SevenNet-l3i5 (machine-learned potential) run on monoclinic ordered Sn0.25Ge0.25Si0.5O2 (Pm, no. 6), (100) biaxial strain, ε = -1.5% finished: atomic volume = 9.3 Å³ per atom
DFT (r2SCAN) run on CaYAl8 (Cmmm) (remark: doubtful: it includes the strain energy of another functional's geometry) finished: formation energy = -0.23 eV/atom
GW (G0W0 from PBE) run on WMoSe4 (P-6m2), -1.2% biaxial strain in the (0001) plane (remark: doubtful) finished: calculated band gap E_g = 1.27 eV; vs measured: Mo0.5W0.5Se2 (monolayer, P63/mmc): optical gap = 1.65 eV (monolayer, 12 K, photoluminescence)
r²SCAN+rVV10 run on tetragonal Cu2NF (P-4m2, no. 115), 5 GPa finished: electronic density of states near the Fermi level (within about 0.2 eV) = 0.301 states/eV per atom, average v_F = 3.710 10⁵ m/s
DFT (r2SCAN) run on HfTiSe4, sheet finished: IP = 5.56 eV
r²SCAN+D3(BJ) run on monoclinic CuC5N3H4S (P21, no. 4), (001) biaxial strain, ε = -0.5% (remark: doubtful) finished: directional harmonic mean hole mass ⟨1/m_h*⟩⁻¹ = 1.589 m₀
Stillinger-Weber (force field) run on Hg4SSeTe2 (R3m) finished: bulk modulus K = 49 GPa
PBE+U run on tetragonal MnKRb2F7 (P4/mbm, no. 127) finished: magnetic moment per atom = 0.27 μ_B/atom
PET-OMAD-S+D3(BJ) (machine-learned potential) run on monoclinic ordered Sc0.625In0.25Ga0.125N (Cm, no. 8), +1.5% [100] uniaxial strain finished: atomic volume = 11.1 Å³ per atom
rVV10 run on trigonal PtSnS4 (P-3m1, no. 164), (0001) biaxial strain, ε = +2.25% (remark: doubtful: the gap is so narrow that the bands may be inverted) finished: directional harmonic mean hole mass ⟨1/m_h*⟩⁻¹ = 0.905 m₀
DFT (PBEsol) run on BaCaZr2O6 (Pmm2) finished: volumetric mass density = 5.256 g/cm^3, mean nearest-neighbor separation = 2.161 Å, a-axis lattice constant = 4.140 Å, b-axis lattice constant = 8.259 Å, lattice constant c = 4.212 Å, avg. NN distance at the Ca site (4 neighbors) = 2.397 Å
rVV10 run on Sc2Ge2Se2S3 (P3m1), +1% biaxial strain in the (0001) plane finished: a-axis lattice constant = 3.913 Å, lattice constant c = 15.51 Å, volumetric mass density = 3.950 g/cm^3, mean nearest-neighbor separation = 2.688 Å, shortest Ge nearest-neighbour distance = 2.750 Å, maximum first-shell bond length around germanium = 2.845 Å
MACE-MPA-0 (machine-learned potential) run on monoclinic TiHfN2O (Cm, no. 8), sheared by +1.12% between the [100] and [010] axes finished: strain energy per atom = 0.527 meV/atom, shearing stress = 1.360 GPa
DFT (r2SCAN) run on monoclinic Ge2As2STe4 (Cm, no. 8), cell parameters taken from Ge2In2STe4 finished: electronic density of states near the Fermi level (within about 0.2 eV) = 0.127 states/eV per atom
DFT (PBEsol) run on monoclinic InAlSc4N6 (C2/m, no. 12) finished: formation energy = -1.52 eV/atom
WC run on cubic Laves phase Pt2Ca finished: electronic density of states near the Fermi level (within about 0.2 eV) = 0.716 states/eV per atom
DFT (PBEsol) run on orthorhombic MgSiP2 (Pna21, no. 33) finished: a-axis lattice constant = 6.548 Å, b-axis lattice constant = 8.052 Å, lattice constant c = 6.324 Å, volumetric mass density = 2.278 g/cm^3, mean nearest-neighbor separation = 2.311 Å, minimum distance from Mg to any other atom = 2.523 Å; vs measured: MgSiP2 (chalcopyrite, I-42d): density = 2.29 g/cm³ (from lattice constants)
LAK run on monoclinic ordered Ta0.5Nb0.5C (C2/m, no. 12) finished: electronic density of states near the Fermi level (within about 0.4 eV) = 0.326 states/eV per atom
PBEsol+D3(BJ)-ATM run on tetragonal Hf2LaKO6 (P4/mmm, no. 123) finished: bulk modulus K = 181 GPa
DFT (PBEsol) run on KLiBi2O6 (R3) finished: formation energy = -1.19 eV/atom
DFT (PBE) run on monoclinic ordered Mg0.25Cd0.75S0.75Se0.25 (Pm, no. 6) finished: calculated direct gap E_g,dir = 1.246 eV
WC run on TaNbCo6 (P4/mmm) finished: electronic density of states near the Fermi level (within about 0.2 eV) = 0.943 states/eV per atom
PBE+D3(BJ) run on trigonal ordered Mg0.5Zn0.5O (P3m1, no. 156), (0001) biaxial strain, ε = +3.6% finished: mean electronic dielectric constant ε_∞ = 3.893, zero-frequency electronic refractive index (directional average) = 1.973
DFT (PBE) run on tetragonal ZnCu2O4 (I41/amd, no. 141), (110) biaxial strain, ε = -1% finished: a-axis lattice constant = 5.496 Å, lattice constant c = 10.71 Å, volumetric mass density = 5.269 g/cm^3, mean nearest-neighbor separation = 1.880 Å, shortest Cu nearest-neighbour distance = 1.863 Å, maximum first-shell bond length around copper = 1.865 Å
DFT (PBE) run on rhombohedral ordered PbS0.5Se0.5 (R-3m, no. 166), (0001) biaxial strain, ε = +4.5% (remark: without LO-TO splitting) finished: top zone-centre optical mode = 169 1/cm
DFT (PBEsol) run on cubic SnPtAg2 (F-43m, no. 216) finished: atomic volume = 17.3 Å³ per atom
Stillinger-Weber (force field) run on Cd3HgSe2Te2 (Pmm2), -3% biaxial strain in the (001) plane, other dimensions held finished: strain energy per atom = 18.50 meV/atom, average of the two in-plane principal stresses (tension taken as positive) = -3.341 GPa
DFT (LDA) run on tetragonal GaMn2CrN (P42/mmc, no. 131) finished: magnetic moment per atom = 0.31 μ_B/atom
PET-OMat-S (machine-learned potential) run on RuCo4Si10 (R-3m) finished: bulk modulus K = 162 GPa
DFT (PBEsol) run on rhombohedral ZnBeS2 (R3m, no. 160), (0001) biaxial strain, ε = +1% finished: a-axis lattice constant = 3.642 Å, lattice constant c = 17.66 Å, volumetric mass density = 3.401 g/cm^3, mean nearest-neighbor separation = 2.157 Å, shortest Zn nearest-neighbour distance = 2.278 Å, maximum first-shell bond length around zinc = 2.307 Å
PET-OMat-S (machine-learned potential) run on orthorhombic Ga3Au (Amm2, no. 38) finished: atomic volume = 18.9 Å³ per atom
DFT (PBE) run on monoclinic CuP2 (P21/c, no. 14), (010) biaxial strain, ε = +0.5% finished: atomic volume = 16.4 Å³ per atom; vs measured: unstrained CuP2 (P21/c): volume = 16.14 Å³/atom (diffraction)